DFT results

Compound & Space group & Case & Theory & V/N [Å3/atom] & observed \\
\hline
CuMoTi$_2$ & P4/mmm & - & DFT (r2SCAN) & 15.1 & - \\
Ca3WO6 & R-3 & - & hybrid DFT (HSE06) & 13.9 & Ca3WO6 (P21/c): volume 12.91 Å³/atom (diffraction) \\
W3Si4 & I4/mmm & - & DFT (r2SCAN) & 13.7 & - \\
ZnLa$_3$Cl$_3$ & Pm$\bar{3}$m & - & r2SCAN+rVV10 & 29.7 & - \\
Hg$_2$Th$_3$C & Pmmn & - & DFT (PBEsol) & 24.1 & - \\
Sn$_2$ZnMgSr & P4/nmm & - & DFT (r2SCAN) & 26.0 & - \\
ZnLaSbO & P4/nmm & - & DFT (r2SCAN) & 21.5 & - \\
Ag2CdSiSe4 & I-42m & - & DFT (r2SCAN) & 25.7 & - \\
Ir$_6$Ac$_4$O$_{19}$ & I23 & - & DFT (r2SCAN) & 13.4 & - \\
PbBiO2Cl & Cmcm & - & r2SCAN+rVV10 & 19.3 & volume 19.49 Å³/atom (diffraction) \\
Pd$_2$Te$_3$ & R$\bar{3}$m & - & rev-vdW-DF2 & 23.9 & - \\
VLiOF$_3$ & P2$_1$ & - & r2SCAN+U & 11.6 & - \\
Ba$_2$Na$_3$Si$_2$ & C2/m & - & DFT (r2SCAN) & 36.8 & - \\
WC-type OsB & - & - & DFT (r2SCAN) & 10.3 & - \\
TaGe$_2$ & P6$_2$22 & - & DFT (PBEsol) & 15.8 & volume 15.79 Å³/atom (diffraction) \\
MoDy$_6$O$_{12}$ & R$\bar{3}$ & - & r2SCAN+rVV10 & 13.3 & - \\
CdCa$_3$O$_4$ & Cmmm & - & hybrid DFT (HSE06) & 13.6 & - \\
In$_5$KS$_8$ & Cm & - & r2SCAN+rVV10 & 23.5 & - \\
CsYSe$_2$O$_6$ & Pa$\bar{3}$ & - & DFT (r2SCAN) & 17.4 & volume 17.10 Å³/atom (298 K, diffraction) \\
InSmS$_3$ & Pnma & - & r2SCAN+rVV10 & 20.9 & - \\
monoclinic As$_2$Te$_3$ & - & - & r2SCAN+rVV10 & 29.3 & volume 28.25 Å³/atom (diffraction) \\
MgMo2O7 & Pa-3 & - & r2SCAN+U & 17.9 & MgMo2O7 (P21/c): volume 15.68 Å³/atom (diffraction) \\
γ-Rh$_2$SrAs$_2$ & - & - & DFT (r2SCAN) & 19.9 & - \\
GaMg$_2$PN$_4$ & Pc & - & r2SCAN+rVV10 & 10.9 & - \\
Sb$_3$Te$_2$ & P$\bar{3}$m1 & - & DFT (r2SCAN) & 33.3 & - \\
Al$_4$Mo$_3$Si$_2$ & C2 & - & DFT (r2SCAN) & 14.5 & - \\
SnLi$_2$S$_3$ & Cc & - & r2SCAN+rVV10 & 21.8 & SnLi2S3 (C2/c): volume 18.06 Å³/atom (296 K, diffraction) \\
Co$_8$Ge & I4/mmm & - & DFT (PBEsol) & 10.6 & - \\
Zn$_2$La$_5$ & C2/c & treated as non-magnetic & DFT (r2SCAN) & 30.6 & - \\
KSi$_2$N$_3$ & Cmc2$_1$ & - & DFT (r2SCAN) & 11.2 & - \\
Sc2(SeO3)2(SeO4) & P21/c & - & r2SCANh & 14.7 & volume 14.50 Å³/atom (298 K, diffraction) \\
GaCuY$_2$Ge$_2$ & Pmm2 & - & DFT (r2SCAN) & 20.0 & - \\